When Y2Pt2BiSb (space group R3m) is calculated with PBE (remark: doubtful), the shear modulus (VRH average) is 42.61 GPa, the aggregate Young's modulus Y (VRH) is 110.9 GPa, the C11 is 149.8 GPa, the C12 is 64.93 GPa, the C13 is 63.87 GPa and the C33 is 151.2 GPa.
When a freestanding sheet of ordered W0.5Mo0.5Te2 (space group Pmma) (3 layers thick) is calculated with rev-vdW-DF2, the calculated electronic band gap is 0.91 eV.
We ran PBEsol on the (010) surface of ZrS2 (space group P21/c) (12.7 Å film) and found that its electron affinity (EA) is 3.42 eV.
When the (001) surface of TiTa2N3 (space group I4/mmm) (6.5 Å film) is calculated with vdW-DF-cx, the vacuum work function is 2.59 eV.
We ran PBE on Co2NiSi6(100) (space group Immm) (thickness t = 3.8 Å) and found that its density of electronic states g(E) within roughly 0.2 eV on either side of the Fermi level is 0.527 states/eV per atom.
When a freestanding sheet of C (space group R-3m) (2 layers thick) is calculated with optB88-vdW (remark: doubtful), the vacuum work function is 4.38 eV. In experiments on C (graphene, P63/mmc), the work function is 4.5 eV (monolayer, UPS).
When Al5GaN6 (space group P3m1) is calculated with HSE03, the calculated largest spacing between adjacent energy levels near the Fermi level is 4.575 eV and the calculated energy gap between occupied and unoccupied states is 4.575 eV.
When B_Si in α-quartz SiO2 (space group P3221) (11.1% B substitution) is calculated with PBEsol, the net spin magnetisation per cell is 1 μ_B and the largest single-site spin moment (m_max) is 0.199 μ_B.
We ran r2SCAN on Li3PS4(100) (space group I-42m) (thickness t = 8.3 Å) and found that its ionisation energy is 6.02 eV.
We ran MACE-MPA-0 (machine-learned potential) on the (010) surface of MnFeCo2 (space group Imm2) (8.0 Å film) and found that its surface energy is 2.21 J m-2.
We ran PBEsol on In3GaPSb3 (space group Pmm2) and found that its ω_max(Γ) of the simulation cell is 301.7 cm⁻¹.
We ran MACE-MPA-0 (machine-learned potential) on EuPtGa3 (space group Fmm2) and found that its atomic volume is 20.4 A^3/atom.
When the (001) surface of BaCO3 (space group Pnma) (13.3 Å film) is calculated with HSE06@PBE, the calculated minimum direct band gap is 4.943 eV.
When N_O (site 2 of 3) in β-Li3PO4 (space group Pmn21) (1 in every 16 substituted) is calculated with PBEsol, the net spin magnetisation per cell is 0.999 μ_B and the largest single-site spin moment (m_max) is 0.517 μ_B.
When a (001) film of Ta3Ge2Si4 (about 13 Å thick ({0001} on the underlying hexagonal axes), with Pt for the outermost Si) is calculated with SCAN, the vacuum work function is 4.99 eV.
We ran r2SCAN+D3(BJ) on Cd2AsPSe6 (space group R3) and found that its calculated electronic band gap is 1.28 eV.
When Ge_Al (next to 4 Cu and 4 Ir) in IrCoCu2Al4 (space group P4mm) (12.5% Ge substitution) is calculated with PBEsol, the density of electronic states g(E) within roughly 0.4 eV on either side of the Fermi level is 0.375 states/eV per atom, the degree of spin polarisation around E_F is -0.89 %, the net spin magnetisation per cell is 0.514 μ_B and the largest single-site spin moment (m_max) is 0.301 μ_B.
We ran PBE+D3(BJ) on AgGaBr4 (space group C2/m) and found that its calculated electronic band gap is 1.03 eV.
We ran PBEsol on orthorhombic perovskite NaSbO3(100) (thickness t = 8.2 Å) and found that its surface energy is 1.23 J m-2.
When PtSn4(001) (space group Ccce) (thickness t = 9.6 Å) is calculated with r2SCAN (remark: doubtful: it includes the strain energy of another functional's geometry), the surface energy is 0.66 J m-2.
When Fe_Mo in MoSe2 (space group P63/mmc) (biaxial ε_∥ = -3% on (0001), doping level 1/8) is calculated with PBE+D3(BJ) (remark: doubtful), the net spin magnetisation per cell is 2 μ_B.
We ran r2SCAN+rVV10 on spinel Hf3N4 and found that its calculated largest spacing between adjacent energy levels near the Fermi level is 1.268 eV and its calculated energy gap between occupied and unoccupied states is 1.268 eV. As measured, Hf3N4 (I-43d) has a band gap of 2.05 eV (soft X-ray absorption and emission spectroscopy).
We ran PBEsol on In2GaP2As (space group P3m1) and found that its ΔH_f is -0.21 eV per atom.
We ran PBE on CdHgSSe(11-20) (space group R3m) (thickness t = 4.3 Å) and found that its electron affinity (EA) is 4.13 eV.